DFT results

r2SCAN meta-GGA run on AlIrCoFe (space group No. 99) (remark: the magnetic order is undecided) finished: maximum local magnetic moment = 3.26 Bohr magnetons, net magnetization = 1.15 T, unsigned degree of spin polarisation at EF = 7 %, magnetic energy difference ΔE = E_other − EFM (lowest-energy other order) = 3 meV per magnetic atom
PBE+U run on chromium(III) arsenate (space group No. 113) finished: maximum local magnetic moment = 2.40 Bohr magnetons, net magnetization = 0.00 T, magnetic energy difference ΔE = E_other − EFM (lowest-energy other order) = -15 meV per magnetic atom
HSE06+D3 run on VCl₂·2H₂O (space group No. 12) finished: maximum local magnetic moment = 2.23 Bohr magnetons, net magnetization = 0.00 T, magnetic energy difference ΔE = E_other − EFM (lowest-energy other order) = -26 meV per magnetic atom
r2SCAN meta-GGA run on Ir₂Ni (space group No. 123) finished: maximum local magnetic moment = 0.58 Bohr magnetons, net magnetization = 0.22 T, unsigned degree of spin polarisation at EF = 5 %, magnetic energy difference ΔE = E_other − EFM (lowest-energy other order) = 8 meV per magnetic atom
r2SCAN+U+rVV10 run on CrRaFrF₅ (space group No. 139) finished: maximum local magnetic moment = 2.89 Bohr magnetons, net magnetization = 0.00 T, magnetic energy difference ΔE = E_other − EFM (lowest-energy other order) = -148 meV per magnetic atom
r2SCAN+U run on Fe₂LaBaO₆ (space group No. 123) finished: maximum local magnetic moment = 3.74 Bohr magnetons, net magnetization = 0.00 T, unsigned degree of spin polarisation at EF = 0.0 %, magnetic energy difference ΔE = E_other − EFM (lowest-energy other order) = -21 meV per magnetic atom
DFT (PBE) run on AuMn (space group No. 123) finished: maximum local magnetic moment = 3.92 Bohr magnetons, net magnetization = 0.00 T, unsigned degree of spin polarisation at EF = 0.0 %, magnetic energy difference ΔE = E_other − EFM (lowest-energy other order) = -121 meV per magnetic atom; vs experiment: ordered moment 4.6 μB (CsCl type, tetragonally distorted at room temperature, for Mn, extrapolated to 0 K)
r2SCANh run on Ag₃F₈ (space group No. 14) finished: maximum local magnetic moment = 0.60 Bohr magnetons, net magnetization = 0.00 T, magnetic energy difference ΔE = E_other − EFM (lowest-energy other order) = 0.0 meV per magnetic atom
r2SCAN+U run on VSiO(PO4)2 (space group P4/ncc) (remark: the magnetic order is undecided) finished: maximum local magnetic moment = 0.73 Bohr magnetons, net magnetization = 0.00 T, magnetic energy difference ΔE = E_other − EFM (lowest-energy other order) = 0.0 meV per magnetic atom
r2SCAN meta-GGA run on WMoO4 (space group P-1) finished: maximum local magnetic moment = 0.46 Bohr magnetons, net magnetization = 0.00 T, unsigned degree of spin polarisation at EF = 0.0 %, magnetic energy difference ΔE = E_other − EFM (lowest-energy other order) = -6 meV per magnetic atom
r2SCAN+rVV10 run on Mo₂CrRbO₈ (space group No. 147) (remark: the magnetic order is undecided) finished: maximum local magnetic moment = 2.34 Bohr magnetons, net magnetization = 0.18 T, magnetic energy difference ΔE = E_other − EFM (lowest-energy other order) = 0.0 meV per magnetic atom
r2SCAN+U run on NbMnBa₃O₇ (space group No. 107) (remark: the magnetic order is undecided) finished: maximum local magnetic moment = 3.54 Bohr magnetons, net magnetization = 0.26 T, unsigned degree of spin polarisation at EF = 89 %, magnetic energy difference ΔE = E_other − EFM (lowest-energy other order) = 0.0 meV per magnetic atom
r2SCAN+U run on MnVF8 (space group C2/m) (remark: the magnetic order is undecided) finished: maximum local magnetic moment = 3.15 Bohr magnetons, net magnetization = 0.37 T, magnetic energy difference ΔE = E_other − EFM (lowest-energy other order) = 0.0 meV per magnetic atom
r2SCAN+rVV10 run on CrReO4 (space group C2/m) finished: maximum local magnetic moment = 2.25 Bohr magnetons, net magnetization = 0.00 T, unsigned degree of spin polarisation at EF = 0.0 %, magnetic energy difference ΔE = E_other − EFM (lowest-energy other order) = -53 meV per magnetic atom; vs experiment: ordered moment 1.91 μB (for Cr, 2 K, neutron powder diffraction)
r2SCAN+U+rVV10 run on vanadium(IV) bromide (space group No. 36) (remark: the magnetic order is undecided) finished: maximum local magnetic moment = 1.00 Bohr magnetons, net magnetization = 0.07 T, magnetic energy difference ΔE = E_other − EFM (lowest-energy other order) = 0.2 meV per magnetic atom
r2SCAN+rVV10 run on Mn₂LiBr₂Cl₄ (space group No. 1) finished: maximum local magnetic moment = 4.31 Bohr magnetons, net magnetization = 0.51 T, magnetic energy difference ΔE = E_other − EFM (lowest-energy other order) = 3.6 meV per magnetic atom